B on the C site in hexagonal TiC (titanium carbide) (No. 194) (1 in 16) was studied in DFT (PBE), where its density of states within about 0.4 eV of the Fermi level equals 0.166 states/eV per atom.
Within DFT (PBEsol), rhombohedral Ga2NP (No. 160) is found to have a density of states within about 0.4 eV of the Fermi level of 0.078 states/eV per atom.
orthorhombic ordered Cd0.25Hg0.5Zn0.25S0.5Se0.5 (No. 25) was studied in r2SCAN meta-GGA, where its energy of mixing from Cd3ZnS2Se2 and Hg3ZnS2Se2 in the Pmm2 structure equals 1.022 meV/atom.
An atomically thin sheet of rhombohedral LaNbN2Cl2 (No. 160) (2 layers) was studied in optB88-vdW (remark: doubtful), where its electron affinity equals 6.01 eV.
Within PET-OMat-S+D3(BJ) (machine-learned potential), AlInSc3N5 (Imm2) is found to have a volume of 11.0 Å³/atom.
Within DFT (PBEsol), CoNi2Cu (Pmm2) is found to have a Poisson's ratio (Hill average) of 0.311, a longitudinal speed of sound in a polycrystal of 5.958 km/s, a transverse speed of sound in a polycrystal of 3.120 km/s and an elastic Debye temperature of 472.8 K.
Within r2SCAN meta-GGA, monoclinic intermetallic TaW (No. 12) is found to have a density of states within about 0.2 eV of the Fermi level of 0.647 states/eV per atom.
Co substituting for Ni in NiCuAl3 (P3m1) (16.7% Co) was studied in LAK (remark: doubtful: the k-mesh, or the interpolation on it, may be too coarse), where its density of states within about 0.4 eV of the Fermi level equals 0.196 states/eV per atom.
Ga6AsP3Sb2 (P1) was studied in DFT (PBEsol), where its mean electron mass equals 0.05 m_e.
A (110)-oriented surface of zinc-blende CdO (9.0 Å film) was studied in PBE+D3, where its electron affinity equals 4.98 eV.
Within r2SCAN+D4, wurtzite CdTe is found to have a calculated band gap of 1.34 eV. As measured, CdTe (P63mc) has a band gap of 1.47 eV (film, UV-Vis absorption).
Within HSE06@PBE, a (010)-oriented surface of monoclinic ordered GeS0.5Te0.5 (No. 8) (8.0 Å film) is found to have an electron affinity of 3.80 eV.
Sn3Ge5S4Se4 (Pm) was studied in PBE0@PBE, where its calculated smallest direct gap equals 2.006 eV.
Within HSE06@PBE, the (010) surface of GaAl2As3 (Imm2) (12.1 Å film) is found to have a calculated smallest direct gap of 2.269 eV.
Within PET-MAD-S 1.6 (machine-learned potential), rhombohedral Li4CdP2 (lithium cadmium phosphide) (No. 166) is found to have an energy of formation of -0.64 eV/atom.
Within DFT (PBE), a (110)-oriented surface of tetragonal intermetallic RuFe2Ni (No. 123) (4.2 Å film) is found to have a mean distance to the nearest neighbour of 2.449 Å, a distance between the film's outermost nuclei of 2.335 Å and a shortest distance between two atoms of 2.436 Å.